DFT results

When AlCuPt [P3m1, No. 156] is calculated with PBEsol, the elastic constant C33 is 309.9 GPa, the elastic constant C44 is 61.12 GPa, the Drude plasma energy (mean over directions) is 6.989 eV, the Drude plasma energy (in the basal plane) is 6.611 eV, the Drude plasma energy (along c) is 7.689 eV and the resistivity times mean free path, ρλ (mean over directions) is 8.159 10⁻¹⁶ Ω m². We ran BLYP on SnAu4Ag [P-6m2, No. 187] and found that its volume is 20.8 Å³/atom. We ran PBEsol on IrZr2 [I4/mcm, No. 140] (under biaxial strain of -0.5% in the (001) plane) and found that its volume is 19.6 Å³/atom. When AuInSn [Amm2] (-1% uniaxial strain along [001]) is calculated with r2SCAN, the density of states within about 0.4 eV of the Fermi level is 0.353 states/eV per atom, the energy relative to the unstrained cell is 0.539 meV/atom and the uniaxial stress, positive in tension is -0.510 GPa. When α-titanium [P6_3/mmc, No. 194] is calculated with PET-OMat-S (machine-learned potential), the shear modulus (Hill average) is 58.57 GPa, the Young's modulus (Hill average) is 148.9 GPa, the elastic constant C11 is 195.2 GPa, the elastic constant C12 is 46.00 GPa, the elastic constant C13 is 73.44 GPa and the elastic constant C33 is 202.9 GPa. Experiment gives it a shear modulus of 43.8 GPa (293 K, isotropic aggregate), a Young's modulus of 105 GPa (293 K), a C11 of 162.4 GPa (single crystal, 300 K), a C12 of 92 GPa (hcp alpha, single crystal, ultrasonic), a C13 of 69 GPa (hcp, single crystal, 298 K) and a C33 of 181 GPa (hcp). We ran SCAN on GeSi4C5 [R3m, No. 160] (remark: doubtful: it includes the strain energy of another functional's geometry) and found that its energy of formation is 0.57 eV/atom. We ran PET-OMat-S (machine-learned potential) on CoMnTl2Cl6 [P-3m1, No. 164] and found that its energy of formation is -1.09 eV/atom. We ran PBE on cubic barium fluoride and found that its volume is 21.0 Å³/atom. When it is measured, the volume is 19.86 Å³/atom (diffraction). We ran PBE on CdNi2Ca5 [I4/mcm, No. 140] and found that its net moment is 0.00 μB/atom. When GaZn2AgS4 [Pmn2_1, No. 31] is calculated with SevenNet-l3i5 (machine-learned potential), the volume is 21.2 Å³/atom. We ran PET-OMat-S (machine-learned potential) on C15 HfV2 [Fd-3m] and found that its energy of formation is 0.02 eV/atom. We ran PBEsol on cubic SRO and found that its density of states within about 0.2 eV of the Fermi level is 0.594 states/eV per atom, its spin polarisation near the Fermi level is 8.03 % and its largest spin moment on one atom is 0.752 μB. Experimentally, SrRuO3 (Pnma) has an ordered moment of 1.4 μB (for Ru, neutron powder diffraction). We ran rVV10 on 1T-chromium diselenide (uniaxially strained by +2% along [11-20]) and found that its net moment is 0.75 μB/atom. We ran TPSS on Mn2TeSe [P3m1, No. 156] (FM ordering) and found that its calculated band gap is 0.00 eV. As measured, Mn2TeSe (alloy, P63mc) has a band gap of 2.7 eV (film, UV-visible optical transmission). We ran PBE+D3(BJ) on GaIn3Se4 [I-42m, No. 121] (under biaxial strain of +1% in the (001) plane) and found that its calculated band gap is 0.00 eV. When a 2D sheet of tantalum diselenide is calculated with PBE, the work function is 5.38 eV. We ran HSE06 on SnGeO4 [I-4m2] and found that its calculated smallest direct gap is 3.208 eV. When RuNi [Pm-3m, No. 221] is calculated with PET-OMat-S (machine-learned potential), the volume is 12.3 Å³/atom. We ran vdW-DF2 on Sn4AsF4Cl [Cm, No. 8] (under biaxial strain of +2% in the (010) plane) and found that its energy relative to the unstrained cell is 2.188 meV/atom and its mean in-plane stress, positive in tension is 0.682 GPa. We ran HSE06 on titanium orthosilicate [Cmmm, No. 65] (at the lattice parameters of SnSiO4) and found that its calculated smallest direct gap is 2.601 eV. When In2Al3N5 [R-3m] is calculated with r2SCAN (remark: doubtful), the hole mass (harmonic mean over directions) is 0.709 m_e. When PbTi2NbO6 [P4/mmm] is calculated with r2SCAN, the energy of formation is -2.31 eV/atom. When Ba2ScNbO6 [Pmm2] (+2.4% biaxial strain in the (010) plane) is calculated with PBEsol (remark: doubtful), the shortest distance from O to its first shell of neighbours is 1.856 Å. We ran MACE-MPA-0 (machine-learned potential) on Ti8Si5Ge3 [Pm] and found that its volume is 15.3 Å³/atom.